chalcopyrite BeGeAs2; DD-RSH-CAM with spin-orbit coupling; calculated excess of the least direct gap over the band gap by DD-RSH-CAM 0.37 eV
CdIn2SnAs4 (space group I-4), (114) facet; r2SCAN+rVV10; surface energy 0.78 J/m²
Si3O6I (space group C2/m), gap: G0W0, wavelength: 589, thickness: 500; G₀W₀@r2SCAN; calculated band gap by G0W0 to which the spectrum is moved 4.51 eV
PbSiF6 (space group R-3m), (11-20) surface; r2SCAN+rVV10; surface energy 0.40 J/m²
Li2Mo6N9H (space group P3m1); r2SCAN; magnetic moment 0.00 μB per atom
Ni3GaH (space group Pm-3m), (221) facet, spin polarisation off; r2SCAN; surface energy 1.98 J/m²
tristrontium tellurate (space group I4_1/a); HSE06; calculated band gap 5.16 eV
Ti2CN (space group R-3m), spin-orbit: if heavy; phonons alone in r2SCAN, at 300 K; phonon-limited resistivity at 300 K 12.98 μΩ cm; mean free path of electrons at 300 K in r2SCAN, with any correction for spin-orbit coupling 7.0 nm
AuAlTe2 (space group I-42d); r2SCAN; shear modulus 21 GPa; Young's modulus 55 GPa
ZrMoGe4 (space group P4/mmm); isotropic Eliashberg theory in r2SCAN; superconducting temperature by isotropic Eliashberg theory in r2SCAN 1.6 K
ScGeTe (space group P4/nmm), spin-orbit: if heavy; the Boltzmann equation for a metal (on r2SCAN's electron-phonon coupling, with PBEsol's spin-orbit correction); phonon-limited resistivity at 300 K in r2SCAN, with any correction for spin-orbit coupling 34.83 μΩ cm; phonon-limited resistivity at 300 K along the best direction in r2SCAN, with any correction for spin-orbit coupling 27.21 μΩ cm; ratio of the highest to the lowest resistivity by direction in r2SCAN, with any correction for spin-orbit coupling 2.91; mean free path of electrons at 300 K in r2SCAN, with any correction for spin-orbit coupling 4.3 nm; Drude lifetime of the electrons at 300 K 5.3 fs; resistivity at 300 K of a square wire 8 nm wide in r2SCAN, with any correction for spin-orbit coupling 42.6 μΩ cm
TcCo3Si4 (space group R3); r2SCAN; formation energy -0.45 eV per atom
orthorhombic Sr2Si (space group Pnma); r2SCAN; volume 33.4 Å³ per atom; vs observed: volume 33.35 Å³/atom (diffraction)
Al2Si2O7 (space group C2/m); r2SCAN with the gap of HSE06, with independent particles; highest principal long-wave refractive index 1.69; energy of the single oscillator that stands for its dispersion 14.2 eV
Zn2BeSe3 (space group Cmc2_1), carriers: electrons; PBEsol, with the gap widened to HSE06's; electronic permittivity with the gap widened to HSE06's 5.8; static permittivity with the gap widened to HSE06's 8.4
gadolinium aluminium garnet (space group Ia-3d); HSE06; calculated least direct gap 5.99 eV; calculated band gap with spin-orbit coupling 5.97 eV; vs observed: optical gap 5.87 eV (garnet, UV/vis absorption)